Calculated properties

BaFeO3 (barium iron oxide) (P63/mmc)
functional: r2SCAN+U
volume: 13.1 Å³/atom
observed: BaFeO3 (R3m): volume 13.08 Å³/atom (293 K, diffraction)

SrNi2O2 (strontium nickel oxide) (I41/amd)
functional: DFT (r2SCAN)
volume: 14.3 Å³/atom

RbMnAs (rubidium manganese arsenide) (P4/nmm)
functional: DFT (r2SCAN)
volume: 26.8 Å³/atom
observed: volume 26.02 Å³/atom (diffraction)

ordered Ba0.5Sr0.5O (P4/mmm)
functional: DFT (r2SCAN)
volume: 19.4 Å³/atom

Ag3MnV2O8 (C2/m)
functional: r2SCAN+U
volume: 12.8 Å³/atom

TaSrO2N (P212121)
functional: r2SCANh
volume: 13.1 Å³/atom

intermetallic MgZr2Nb5 (P4/mmm)
functional: DFT (r2SCAN)
volume: 19.9 Å³/atom

BiSnSbO6 (P312)
functional: DFT (r2SCAN)
volume: 13.7 Å³/atom

defect chalcopyrite Ga2CdS4
functional: vdW-DF3-opt2
volume: 22.4 Å³/atom
observed: volume 22.37 Å³/atom (diffraction)

Re (Pm-3n), spin polarisation off
functional: DFT (PBE)
volume: 15.2 Å³/atom
observed: Re (P63/mmc): volume 14.71 Å³/atom (diffraction)

YCoGa3Ge (yttrium cobalt gallium germanide) (I4mm)
functional: DFT (r2SCAN)
volume: 17.2 Å³/atom

Rb2O (rubidium oxide) (R-3m)
functional: vdW-DF3-opt2
volume: 28.1 Å³/atom
observed: Rb2O (Fm-3m): volume 25.52 Å³/atom (diffraction)

Pb2Th3O8 (lead thorium oxide) (I4/mmm)
functional: DFT (r2SCAN)
volume: 16.7 Å³/atom

MgI2 (magnesium iodide) (Fd-3m)
functional: r2SCAN+rVV10
volume: 34.2 Å³/atom
observed: MgI2 (P-3m1): volume 34.18 Å³/atom (150 K, diffraction)

Gd2AuO3F (P3m1)
functional: DFT (r2SCAN)
volume: 15.9 Å³/atom

ilmenite-type MgNaCl3
functional: DFT (r2SCAN)
volume: 22.8 Å³/atom

B7O9F3 (C2)
functional: DFT (PBE)
volume: 28.1 Å³/atom

Zr2Se3S (P-3m1)
functional: r2SCAN+rVV10
volume: 25.0 Å³/atom

ordered Mg0.5Zn0.5Te0.5Se0.5 (Cc)
functional: HSEsol
volume: 27.1 Å³/atom

CaY2Te4 (R-3m)
functional: DFT (PBE)
volume: 35.7 Å³/atom

Ta3N5 (tantalum nitride) (Cmcm)
functional: r2SCANh
volume: 12.7 Å³/atom
observed: volume 12.82 Å³/atom (diffraction)

Ta2VO10As (Cm)
functional: DFT (r2SCAN)
volume: 16.1 Å³/atom

Sr3CaCu (R-3m)
functional: DFT (r2SCAN)
volume: 44.1 Å³/atom

Ag2CoCl6 (silver cobalt chloride) (P-1)
functional: r2SCAN+U
volume: 24.2 Å³/atom

RbVO3 (rubidium vanadium oxide) (Pbcm)
functional: DFT (PBE)
volume: 18.5 Å³/atom
observed: volume 17.18 Å³/atom (diffraction)

Pd2SeCl2 (Imm2)
functional: r2SCAN+rVV10
volume: 21.4 Å³/atom

YBeC (yttrium beryllium carbide) (P4/nmm)
functional: DFT (r2SCAN)
volume: 13.5 Å³/atom

Na3ReO5 (sodium rhenium oxide) (P3121)
functional: hybrid DFT (HSE06)
volume: 13.4 Å³/atom
observed: Na3ReO5 (P31): volume 13.39 Å³/atom (diffraction)

KB3O5 (Cc)
functional: DFT (r2SCAN)
volume: 13.6 Å³/atom

LiCuZnS2 (P3m1)
functional: r2SCANh
volume: 16.6 Å³/atom

CuMg3Ni3O8 (P-1)
functional: DFT (r2SCAN)
volume: 9.6 Å³/atom

LiNiO2 (lithium nickel oxide) (C2/c)
functional: hybrid DFT (HSE06)
volume: 8.3 Å³/atom